{"formula": "Ba2ZrSnO6", "sg": "P4/mmm", "case": "-0.5% uniaxial strain along [100]", "xc": "WC", "orientationally averaged effective hole mass (harmonic average) [mₑ]": 1.354, "E_strained − E_unstrained [meV/atom]": 0.308, "tension-positive uniaxial stress [GPa]": -1.376}
{"formula": "Zn2SnSiO6", "sg": "R3, #146", "case": "under biaxial strain of +3% in the (0001) plane", "xc": "PBE", "orientationally averaged effective hole mass (harmonic average) [mₑ]": 3.184, "average in-plane stress (σ_xx + σ_yy)/2 (tensile > 0) [GPa]": 10.60}
{"formula": "WSSe", "case": "sheet, +3.2% equibiaxial in-plane strain", "xc": "GFN1-xTB (tight binding)", "orientationally averaged effective hole mass (harmonic average) [mₑ]": 0.971, "E_strained − E_unstrained [meV/atom]": 24.00, "avg. in-plane σ_2D (tension > 0) [N/m]": 3.708}
{"formula": "alpha-GeTe", "sg": "R3m, #160", "case": "under biaxial strain of +1.6% in the (11-20) plane", "xc": "PBEsol", "remark": "doubtful: the gap is so narrow that the bands may be inverted", "orientationally averaged effective hole mass (harmonic average) [mₑ]": 0.137, "measured": "GeTe (R3m): hole mass 0.3 m_e (2e+20 carriers per cm³, density-of-states)"}
{"formula": "TiS3", "sg": "P2_1/m, #11", "xc": "PBE+D3(BJ)", "remark": "doubtful: the gap is so narrow that the bands may be inverted", "orientationally averaged effective hole mass (harmonic average) [mₑ]": 0.549, "measured": "hole mass 0.95 m_e (along b, nano-ARPES)"}
{"formula": "TiO2-B", "case": "+3.6% strain along [001], no Poisson relaxation", "xc": "GFN1-xTB (tight binding)", "remark": "doubtful", "orientationally averaged effective hole mass (harmonic average) [mₑ]": 3.136, "measured": "unstrained TiO2 (anatase, I41/amd): hole mass 0.8 m_e (298 K)"}
{"formula": "wurtzite BP", "xc": "TASK", "orientationally averaged effective hole mass (harmonic average) [mₑ]": 0.296}
{"formula": "RbVCl3", "sg": "P6_3/mmc, #194", "xc": "PBE", "remark": "doubtful", "orientationally averaged effective hole mass (harmonic average) [mₑ]": 2.407}
{"formula": "InBN2", "sg": "R3m, #160", "xc": "PBEsol", "orientationally averaged effective hole mass (harmonic average) [mₑ]": 0.336}
{"formula": "Li2TiMoO6", "sg": "Pmm2, #25", "xc": "r2SCAN", "remark": "doubtful", "orientationally averaged effective hole mass (harmonic average) [mₑ]": 1.853}
{"formula": "InGa2B3N6", "sg": "P3m1, #156", "case": "at 3 gigapascals", "xc": "PBE", "orientationally averaged effective hole mass (harmonic average) [mₑ]": 0.994}
{"formula": "Li2NbSbO6", "sg": "R-3, #148", "xc": "PBE", "orientationally averaged effective hole mass (harmonic average) [mₑ]": 2.093}
{"formula": "RbSrI3", "sg": "Pnma, #62", "xc": "PBE", "remark": "doubtful", "orientationally averaged effective hole mass (harmonic average) [mₑ]": 1.778}
{"formula": "Al2TeSe", "sg": "R3m", "xc": "PBE+D3(BJ)", "orientationally averaged effective hole mass (harmonic average) [mₑ]": 0.328, "VRH shear modulus G [GPa]": 17.06, "Young's modulus (Voigt–Reuss–Hill average) [GPa]": 42.58, "C11 [GPa]": 80.80, "C12 [GPa]": 20.87}
{"formula": "ordered Ta0.75Nb0.25N", "sg": "C2, #5", "case": "[010]–[100] shear strain: +3.38%", "xc": "PBEsol", "orientationally averaged effective hole mass (harmonic average) [mₑ]": 0.167, "E_strained − E_unstrained [meV/atom]": 9.280, "shearing stress [GPa]": 8.245}
{"formula": "PbSnSTe", "sg": "Pmm2", "case": "+3% biaxial strain in the (001) plane, other dimensions held", "xc": "PBE", "remark": "doubtful: the gap is so narrow that the bands may be inverted", "orientationally averaged effective hole mass (harmonic average) [mₑ]": 0.125}
{"formula": "Lu4GaNbO10", "sg": "Cc, #9", "xc": "r2SCAN", "orientationally averaged effective hole mass (harmonic average) [mₑ]": 6.009}
{"formula": "Sc2GaAlO6", "sg": "R3, #146", "xc": "PBEsol", "orientationally averaged effective hole mass (harmonic average) [mₑ]": 1.906}
{"formula": "zinc-blende CdS", "case": "under biaxial strain of -3% in the (111) plane", "xc": "RPBE+D3", "orientationally averaged effective hole mass (harmonic average) [mₑ]": 0.341, "measured": "unstrained CdS (P63mc): hole mass 0.8 m_e (density-of-states)"}
{"formula": "orthorhombic tridymite (SiO2)", "sg": "C222_1, #20", "case": "+2% axial strain in the [010] direction", "xc": "LDA", "remark": "doubtful", "orientationally averaged effective hole mass (harmonic average) [mₑ]": 2.323}
{"formula": "Sc3GaAl2N6", "sg": "Cm, #8", "xc": "PBE", "orientationally averaged effective hole mass (harmonic average) [mₑ]": 1.524}
{"formula": "RbSO2F", "sg": "P2_1/m, #11", "case": "+2% biaxial strain parallel to (001), zero out-of-plane strain", "xc": "PBEsol", "remark": "doubtful", "orientationally averaged effective hole mass (harmonic average) [mₑ]": 4.591}
{"formula": "CsTlI2", "sg": "P-3m1, #164", "xc": "PBEsol", "orientationally averaged effective hole mass (harmonic average) [mₑ]": 1.090, "VRH shear modulus G [GPa]": 4.86, "Young's modulus (Voigt–Reuss–Hill average) [GPa]": 12.97, "C11 [GPa]": 16.00, "C12 [GPa]": 11.19}
{"formula": "51R-SiC", "sg": "R3m, #160", "case": "+1.5% biaxial strain parallel to (0001), zero out-of-plane strain", "xc": "PBEsol", "orientationally averaged effective hole mass (harmonic average) [mₑ]": 0.521, "E_strained − E_unstrained [meV/atom]": 8.461, "average in-plane stress (σ_xx + σ_yy)/2 (tensile > 0) [GPa]": 8.534, "measured": "unstrained SiC (α, hexagonal, P63mc): hole mass 1 m_e"}
{"formula": "Ca2ZrHfO6", "sg": "P4/mmm, #123", "xc": "PBE", "remark": "doubtful", "orientationally averaged effective hole mass (harmonic average) [mₑ]": 1.296}
{"formula": "M'-YTaO4", "sg": "P2/c, #13", "case": "under biaxial strain of -1.5% in the (100) plane", "xc": "LDA", "orientationally averaged effective hole mass (harmonic average) [mₑ]": 1.753, "E_strained − E_unstrained [meV/atom]": 5.064, "average in-plane stress (σ_xx + σ_yy)/2 (tensile > 0) [GPa]": -4.672}
{"formula": "CsBa2PI2", "sg": "P-6m2, #187", "case": "[0001]–[11-20] shear strain: +3.38%", "xc": "LDA", "orientationally averaged effective hole mass (harmonic average) [mₑ]": 2.319, "E_strained − E_unstrained [meV/atom]": 2.341, "shearing stress [GPa]": 0.544}
{"formula": "SrTiO3", "sg": "P4mm, #99", "xc": "r2SCAN", "remark": "doubtful", "orientationally averaged effective hole mass (harmonic average) [mₑ]": 1.181}
{"formula": "HfGe2TiO8", "sg": "C2/m", "case": "-2% biaxial strain in the (010) plane", "xc": "r2SCAN", "orientationally averaged effective hole mass (harmonic average) [mₑ]": 1.581, "average in-plane stress (σ_xx + σ_yy)/2 (tensile > 0) [GPa]": -8.816}
{"formula": "ordered Ba0.5Ca0.5O", "sg": "P-6m2, #187", "xc": "PBEsol", "orientationally averaged effective hole mass (harmonic average) [mₑ]": 0.848, "VRH shear modulus G [GPa]": 35.57, "Young's modulus (Voigt–Reuss–Hill average) [GPa]": 94.11, "C11 [GPa]": 142.3, "C12 [GPa]": 71.02}
{"formula": "Ba3ZrTi2O9", "sg": "Pmm2, #25", "case": "at 8 gigapascals", "xc": "GLLB-SC", "remark": "doubtful", "orientationally averaged effective hole mass (harmonic average) [mₑ]": 1.459}
{"formula": "A-type Y2O3", "xc": "rSCAN", "orientationally averaged effective hole mass (harmonic average) [mₑ]": 0.927}